{"formula": "W(111)", "sg": "Im-3m, #229", "case": "slab thickness = 4.6 Å", "xc": "PBEsol", "remark": "doubtful", "density of states within about 0.2 eV of the Fermi level [states/eV per atom]": 0.584}
{"formula": "HfTaNbC3", "sg": "Imm2", "case": "(010) surface, 4.5 Å film", "xc": "PBE", "remark": "doubtful: it includes the strain energy of another functional's geometry", "surface energy [J/m²]": 1.78}
{"formula": "tetragonal rutile SnO2", "case": "substitutional Ga impurity at the Sn site, 1 in every 8 substituted", "xc": "PBEsol", "lattice constant a [Å]": 4.758, "lattice constant c [Å]": 3.187, "mean distance from the doped site to its 6 nearest neighbours [Å]": 2.007, "change in volume per atom [%]": -1.522}
{"formula": "alpha-Ga2O3(0001)", "case": "slab thickness = 4.5 Å", "xc": "optB86b-vdW", "remark": "doubtful: it includes the strain energy of another functional's geometry", "surface energy [J/m²]": 1.40}
{"formula": "Sn4Si4C5Ge3", "sg": "Pm", "case": "neutral Ge-on-Si antisite (site 2 of 4), 32-atom cell, from the pure elements", "xc": "r²SCAN", "formation energy [eV]": 0.71}
{"formula": "Ga8Te3Se3S2", "sg": "Pm", "case": "neutral S vacancy (site 1 of 2), 32-atom cell, from the pure elements", "xc": "PET-OMat-S (machine-learned potential)", "remark": "doubtful: it includes the strain energy of another functional's geometry", "formation energy [eV]": 2.90}
{"formula": "Ge3 N8 Si3", "sg": "Imm2, #44", "case": "substitutional Sb impurity at the Si site (6-fold site), 1 in every 6 substituted", "xc": "r²SCAN", "remark": "doubtful: it includes the strain energy of another functional's geometry", "substitution energy [eV]": 6.28}
{"formula": "Li2 Sn5(100)", "sg": "P4/mbm, #127", "case": "slab thickness = 15.2 Å", "xc": "r²SCAN", "work function [eV]": 3.76}
{"formula": "Cd1 Cl2", "sg": "R-3m, #166", "case": "2D sheet, layer count 2", "xc": "PET-MAD-S 1.6+D3(BJ) (machine-learned potential)", "cleavage energy [J/m²]": 0.23}
{"formula": "FeAsS", "sg": "P21/c", "case": "(010) surface, 11.2 Å film", "xc": "PBEsol", "remark": "doubtful", "surface energy [J/m²]": 1.48}
{"formula": "cubic BaPbO3", "xc": "PBEsol", "volume [Å³ per atom]": 15.8, "experimental value": "BaPbO3 (C2/m): volume = 15.47 Å³/atom (diffraction)"}
{"formula": "TiTa2N3", "sg": "I4/mmm", "case": "neutral N vacancy (next to 5 Ta and 1 Ti), 30-atom cell, from the pure elements", "xc": "PBEsol", "formation energy [eV]": 1.22}
{"formula": "Al1 Ga1 P2(11-20)", "sg": "P3m1, #156", "case": "slab thickness = 5.7 Å", "xc": "PBE+D3(BJ)", "ionization potential [eV]": 5.71}
{"formula": "Cu1 Ni1", "sg": "C2/m, #12", "xc": "LDA", "shortest distance between two atoms [Å]": 2.409}
{"formula": "S2 Se2 Sn1 Ta1", "sg": "Pm, #6", "case": "2D sheet, 1L nanosheet", "xc": "optB88-vdW", "remark": "doubtful", "work function [eV]": 5.46}
{"formula": "Sb1 Se4 Ta1", "sg": "Cm, #8", "case": "2D sheet, 1L nanosheet", "xc": "PET-OMat-S (machine-learned potential)", "remark": "doubtful: it includes the strain energy of another functional's geometry", "formation energy [eV per atom]": -0.37}
{"formula": "SnSiGeN4", "sg": "Pm", "xc": "r²SCAN", "density [g/cm³]": 5.066, "mean distance to the nearest neighbour [Å]": 1.815, "lattice constant a [Å]": 8.066, "lattice constant b [Å]": 3.123, "lattice constant c [Å]": 8.177, "β of the conventional cell [°]": 118.8}
{"formula": "Al1 In2 P3(010)", "sg": "Imm2, #44", "case": "slab thickness = 18.2 Å", "xc": "PET-OMAD-S (machine-learned potential)", "surface energy [J/m²]": 0.73}
{"formula": "In2Al3As5", "sg": "Imm2", "case": "(100) surface, 4.1 Å film", "xc": "PBE0@PBE", "electron affinity [eV]": 3.11}
{"formula": "W2MoSiGe5", "sg": "C2", "xc": "PET-MAD-S 1.6 (machine-learned potential)", "volume [Å³ per atom]": 14.6}
{"formula": "Al2 Ga1 P3(11-20)", "sg": "P3m1, #156", "case": "slab thickness = 3.9 Å", "xc": "WC", "ionization potential [eV]": 5.91}
{"formula": "zircon-type ScPO4", "sg": "I41/amd", "case": "(110) surface, 9.4 Å film", "xc": "PBE", "surface energy [J/m²]": 0.75}
{"formula": "Cu1 Si2 Zr1", "sg": "P4/nmm, #129", "xc": "BLYP", "density of states within about 0.4 eV of the Fermi level [states/eV per atom]": 0.421}
{"formula": "B6 Sr1", "sg": "Pm-3m, #221", "xc": "r²SCAN", "volume [Å³ per atom]": 10.5}
{"formula": "zinc-blende GaAs", "sg": "F-43m", "case": "(110) surface, 6.1 Å film", "xc": "GLLB-SC", "calculated band gap [eV]": 0.99, "experimental value": "bulk GaAs (F-43m): band gap = 1.4 eV (300 K)"}
{"formula": "HfNiSi2", "sg": "Pmn21", "xc": "PBE", "remark": "doubtful: it includes the strain energy of another functional's geometry", "formation energy [eV per atom]": -0.56}
{"formula": "Al1 B1 N2", "case": "slab cut parallel to the (11-20) plane, approximately 9 Å thick, indexed in the unit cell of the ordered structure", "xc": "r2SCAN+rVV10", "electron affinity [eV]": 2.26}
{"formula": "Hf3 Se8 Zr1", "case": "2D sheet", "xc": "r²SCAN", "ionization potential [eV]": 5.95}
{"formula": "LN-type ZnSnO3", "xc": "HSE06", "calculated band gap [eV]": 2.97, "experimental value": "band gap = 3.4 eV"}
{"formula": "Mg1 O2 Zn1(11-20)", "sg": "P3m1, #156", "case": "slab thickness = 6.5 Å", "xc": "PBEsol", "mean distance to the nearest neighbour [Å]": 1.908, "distance between the film's outermost nuclei [Å]": 4.997, "shortest distance between two atoms [Å]": 1.868}
{"formula": "Ba1 Ca1 F4(11-20)", "sg": "R-3m, #166", "case": "slab thickness = 4.1 Å", "xc": "revPBE", "ionization potential [eV]": 6.41}
{"formula": "NiWO4", "sg": "P2/c", "case": "neutral Ni vacancy, 24-atom cell, from the pure elements", "xc": "r2SCAN+rVV10", "remark": "not the ground state", "formation energy [eV]": 4.86}